Computed values

| Compound | Symmetry | System | Theory | Remark | Average volume per atom [Å³ per atom] | experiment |
|---|---|---|---|---|---|---|
| LaNiSn2 | Cmcm | +1.6% biaxial strain in the (001) plane | PBEsol | - | 23.3 | - |
| TlSe-type InTe | - | - | PBEsol | - | 30.5 | InTe (Fm-3m): volume = 29.22 Å³/atom (diffraction) |
| CoCuSn | I4mm | at a pressure of 8 GPa | SevenNet-0 (machine-learned potential) | - | 13.8 | - |
| TiO2(B) | C2/m | +1% uniaxial strain along [100] | r²SCAN | - | 12.0 | unstrained TiO2 (P42/mnm): volume = 10.41 Å³/atom (diffraction) |
| TiTe3 | P4/mmm | - | SCAN+rVV10 | - | 28.1 | - |
| CuInSn6 | R-3 | -1.2% [1-100] uniaxial strain | r²SCAN | - | 25.9 | - |
| YZnPSe | R-3m | - | r2SCAN+D3(BJ) | - | 22.9 | - |
| Ti5Al4 | I4/mmm | - | PBEsol | - | 16.0 | - |
| RhCoHgAl | F-43m | - | LDA | - | 13.9 | - |
| LaMg2Si2 | P-3m1 | - | r²SCAN | - | 24.7 | - |
| Hg3AsCl3 | Pm | - | PBEsol | - | 29.2 | - |
| ordered Mg0.5Hg0.5Te | C2/c | - | r²SCAN | - | 33.1 | - |
| PdSiSe3 | C2/m | +1% [100] uniaxial strain | r2SCAN+rVV10 | - | 24.1 | - |
| LaLuAl2O6 | P-3m1 | at a pressure of 10 GPa | PBEsol | - | 11.7 | - |
| InGe | F-43m | - | PET-OMat-S (machine-learned potential) | - | 30.6 | - |
| ε-Ti2N | P42/mnm | +2.4% biaxial strain in the (110) plane | GFN1-xTB (tight binding) | - | 12.5 | unstrained Ti2N (P42/mnm): volume = 12.37 Å³/atom (diffraction) |
| KCdCrBr6 | P312 | -0.5% biaxial strain parallel to (0001) | SevenNet-l3i5 (machine-learned potential) | - | 34.4 | - |
| HfZrNi2Au | Cmmm | - | BEEF-vdW | - | 16.6 | - |
| KBiSSe | Cm | - | PBEsol | - | 28.1 | - |
| A15 Nb | - | - | PET-OMat-S (machine-learned potential) | - | 18.8 | Nb (Im-3m): volume = 18.07 Å³/atom (diffraction) |
| CsCaSbCl6 | P312 | +1% biaxial strain in the (0001) plane | LDA | doubtful: it relaxed to a cell whose proportions differ from the given one's by over 8% | 31.5 | - |
| NbWMoSe6 | Cm | -2% biaxial strain parallel to (010) | r2SCAN+D3(BJ) | - | 20.2 | - |
| ordered CuI0.75Cl0.25 | P-43m | -1.5% biaxial strain parallel to (001) | r²SCAN | - | 25.0 | - |
| IrNi6Cu5 | Immm | - | r²SCAN | doubtful | 11.2 | - |